Calculated properties

| formula | symmetry | theory | remark | result | experimental value |
|---|---|---|---|---|---|
| Al1 B2 La1 O6 | No. 148 | HSE06 | - | calculated smallest direct band-gap energy E_g,dir 7.15 eV | - |
| NaCaHO | Pm | HSE06 | - | calculated smallest direct band-gap energy E_g,dir 5.05 eV | - |
| O4 Sc1 V1 | No. 2 | HSE06 | - | calculated smallest direct band-gap energy E_g,dir 4.02 eV | O4 Sc1 V1 (I41/amd): optical gap = 3.49 eV (77 K, lowest band of the luminescence excitation spectrum) |
| Cs1 Na1 Te1 | No. 129 | HSEsol | - | calculated smallest direct band-gap energy E_g,dir 2.93 eV; calculated band gap in the presence of spin-orbit coupling 2.55 eV; calculated density 4.02 g/cc; E_hull (compound itself excluded from the hull) -47 meV atom⁻¹ | - |
| SiTe4O4F20 | I-4 | HSE06 | - | calculated smallest direct band-gap energy E_g,dir 6.04 eV | - |
| In2 Se4 Sr1 | No. 166 | HSE06+D3 | - | calculated smallest direct band-gap energy E_g,dir 0.74 eV; calculated band gap in the presence of spin-orbit coupling 0.60 eV; calculated density 5.11 g/cc; E_hull (compound itself excluded from the hull) 118 meV atom⁻¹ | - |
| Cd2 O12 Pd1 Pt1 Sm4 | No. 2 | HSEsol | 4f levels left out | calculated smallest direct band-gap energy E_g,dir 2.76 eV; calculated band gap in the presence of spin-orbit coupling 2.65 eV | - |
| C1 Si1 | No. 160 | HSE06+D3 | - | calculated smallest direct band-gap energy E_g,dir 4.20 eV; calculated density 3.31 g/cc; E_hull (compound itself excluded from the hull) -351 meV atom⁻¹ | C1 Si1 (3C, F-43m): smallest direct gap = 5.8 eV (X5v-X1c critical point transition, assigned with band calculation, reflectivity); C1 Si1 (carborundum): density = 3.17 g/cm³ |
| Al10 Ca2 Ga4 O32 Sr10 Te1 | No. 82 | HSE06 | - | calculated smallest direct band-gap energy E_g,dir 2.49 eV; calculated band gap in the presence of spin-orbit coupling 2.29 eV | - |
| Ag1 Bi5 O18 Ta4 | No. 26 | HSE06 | - | calculated smallest direct band-gap energy E_g,dir 2.90 eV; calculated band gap in the presence of spin-orbit coupling 2.81 eV; calculated density 9.20 g/cc; E_hull (compound itself excluded from the hull) 34 meV atom⁻¹ | - |
| RbNa2LiSc4O8 | P63/mmc | HSE06 | - | calculated smallest direct band-gap energy E_g,dir 5.98 eV; calculated band gap in the presence of spin-orbit coupling 5.27 eV; calculated density 3.87 g/cc; E_hull (compound itself excluded from the hull) 23 meV atom⁻¹ | - |
| B2 O11 Si4 | No. 12 | HSE06 | - | calculated smallest direct band-gap energy E_g,dir 7.43 eV | - |
| Ba2 Cd1 O5 Zr1 | No. 46 | HSE06 | - | calculated smallest direct band-gap energy E_g,dir 3.56 eV | - |
| Al1 F3 | No. 2 | HSE06 | - | calculated smallest direct band-gap energy E_g,dir 8.91 eV | Al1 F3 (R-3c): band gap = 11.0 eV (approximate value) |
| Sc2MoO6 | P2/c | HSE06 | - | calculated smallest direct band-gap energy E_g,dir 3.86 eV; calculated band gap in the presence of spin-orbit coupling 3.85 eV | - |
| Hf3 O8 Zr1 | No. 2 | HSE06 | - | calculated smallest direct band-gap energy E_g,dir 5.58 eV | - |
| Ba3 Li1 Lu1 N6 Si2 | No. 9 | r2SCANh | - | calculated smallest direct band-gap energy E_g,dir 2.95 eV; calculated band gap in the presence of spin-orbit coupling 2.94 eV; calculated density 5.66 g/cc; E_hull (compound itself excluded from the hull) 76 meV atom⁻¹ | - |
| Hg2 I8 Mo3 | No. 2 | HSE06 | - | calculated smallest direct band-gap energy E_g,dir 2.52 eV | - |
| alpha-Bi₂Sn₂O₇ | No. 9 | HSE06 | - | calculated smallest direct band-gap energy E_g,dir 3.77 eV; calculated band gap in the presence of spin-orbit coupling 3.35 eV | Bi2Sn2O7 (phase not stated): optical gap = 2.75 eV (Tauc plot, hydrothermal powder, UV-vis diffuse reflectance) |
| Li2CaMgGa2N4 | Pc | HSEsol | - | calculated smallest direct band-gap energy E_g,dir 3.40 eV; calculated density 4.24 g/cc; E_hull (compound itself excluded from the hull) 42 meV atom⁻¹ | - |
| Cl6 K2 Pa1 | No. 14 | HSE06 | - | calculated smallest direct band-gap energy E_g,dir 3.45 eV; calculated band gap in the presence of spin-orbit coupling 3.21 eV | - |
| Se1 Te3 Th2 | No. 11 | HSE06 | - | calculated smallest direct band-gap energy E_g,dir 0.45 eV; calculated band gap in the presence of spin-orbit coupling 0.13 eV | - |
| C6 Li1 Na5 O12 | No. 2 | HSE06 | - | calculated smallest direct band-gap energy E_g,dir 4.90 eV | - |
| Mg2 Se8 Sn3 | No. 164 | r2SCAN+rVV10 | - | calculated smallest direct band-gap energy E_g,dir 0.94 eV | - |